Measurements on TiAu2 (I4/mmm) find a volume of 16.74 Å³/atom (diffraction). According to PBEsol, TiAu₂ [#139] has a volume of 16.4 Å³/atom.